DFT results

| Compound | Space group | Case | Method | Remark | Formation energy per atom [eV/atom] | lab value |
|---|---|---|---|---|---|---|
| Ni3Sn4 | C2/m | - | r2SCAN | - | -0.17 | formation enthalpy -168 kJ/mol (298 K) |
| MgCd4O5 | R-3m | - | PBEsol | - | -1.46 | - |
| SnSi<sub>2</sub>CO<sub>8</sub> | C2 | - | rSCAN | doubtful: it includes the strain energy of another functional's geometry | -2.03 | - |
| ferric antimonate (FeSbO<sub>4</sub>) | F222 | - | PBEsol | doubtful: it includes the strain energy of another functional's geometry | -1.23 | - |
| RuIr<sub>2</sub>NbO<sub>8</sub> | Cmm2 | - | LDA | doubtful: it includes the strain energy of another functional's geometry | -1.65 | - |
| Pb<sub>3</sub>ZrHf<sub>2</sub>O<sub>9</sub> | Pmm2 | - | r2SCAN+rVV10 | - | -2.79 | - |
| CoNiAl<sub>2</sub> | R3m | - | PET-OMat-S (machine-learned potential) | - | -0.10 | - |
| GeBiInTe<sub>4</sub> | - | 2D form | PBEsol | - | -0.15 | - |
| CsRbClI | R3m | - | LDA | - | -1.96 | - |
| GeY<sub>3</sub>SbS<sub>7</sub> | P3m1 | - | rVV10 | - | -1.49 | - |
| CaMg2I6 | - | sheet | r2SCAN | doubtful: it includes the strain energy of another functional's geometry | -1.57 | - |
| ZrPtS2Se2 | P2/m | - | PBE+D3(BJ) | - | -0.87 | - |
| PtAl<sub>3</sub> | C2/m | - | PET-OMat-S (machine-learned potential) | - | -0.50 | - |
| ZrHf<sub>3</sub>O<sub>8</sub> | Immm | - | SevenNet-0 (machine-learned potential) | - | -3.51 | - |
| CdZnNCl | P3m1 | - | r2SCAN+D3(BJ) | doubtful: it includes the strain energy of another functional's geometry | -0.22 | - |
| Sr<sub>6</sub>SiGeO<sub>2</sub> | Pmma | Pmma order with 33% unlike pairs | MACE-MPA-0 (machine-learned potential) | - | -1.43 | - |
| Sn<sub>2</sub>Ge<sub>3</sub>Si<sub>7</sub> | Cm | - | TPSS | doubtful: it includes the strain energy of another functional's geometry | 0.11 | - |
| RuRh<sub>2</sub>Co<sub>3</sub> | P3m1 | - | LAK | doubtful: it includes the strain energy of another functional's geometry | 0.08 | - |
| C<sub>3</sub>Si<sub>5</sub> | Pm | - | SevenNet-l3i5 (machine-learned potential) | - | 0.19 | - |
| HfSiO4 | Pmc21 | - | PBE | - | -3.06 | HfSiO4 (I41/amd): formation enthalpy -2050 kJ/mol (powder, 298 K, drop solution calorimetry) |
| InVP2I2 | P-6m2 | - | PBE+D3(BJ) | - | -0.28 | - |
| Ru2CoPtSi8 | P2/m | - | r2SCAN+rVV10 | doubtful: it includes the strain energy of another functional's geometry | -0.35 | - |
| caustic soda (NaOH) | P4/nmm | - | MACE-MPA-0 (machine-learned potential) | - | -1.47 | NaOH (rhombic, Cmcm): formation enthalpy -425 kJ/mol (298 K) |
| NbW | Cmmm | - | PET-OMAD-S (machine-learned potential) | - | -0.02 | - |